HoMoSiB2 in P21/m by DFT (r2SCAN) => heat of formation -0.66 eV atom⁻¹
trigonal Li$_{2}$SrO$_{2}$ in P$\bar{3}$m1, No. 164 by DFT (r2SCAN) => bulk elastic modulus 84 GPa
LaLuSeS2 in Pnma by DFT (r2SCAN) => magnetic moment 0.00 μ_B/atom
tetragonal AgCuI$_{2}$ in P4/nmm, No. 129 by r2SCAN+D4 => volumetric mass density 6.08 g cm⁻³, E$_{hull}$ (compound itself excluded from the hull) 29 meV atom⁻¹
TmScS3 in R-3 by DFT (r2SCAN) => V/N 22.6 Å³/atom
nickeline (NiAs) in P63/mmc, (20-21) surface, no spin by DFT (PBE) => surface formation energy 0.78 J/m2
orthorhombic BaYAuTe$_{3}$ in Cmcm, No. 63 by the study of doping limits (r2SCAN, against HSE06's band edges) => p-type Fermi-level pinning energy above the valence-band maximum -0.42 eV, n-type dopability limit below the conduction-band minimum (CBM) 0.67 eV
beta-NaFeO2-type LiGaS$_{2}$ by r2SCAN+rVV10 => V/N 19.8 Å³/atom [experiment: volume 19.90 Å³/atom (diffraction)]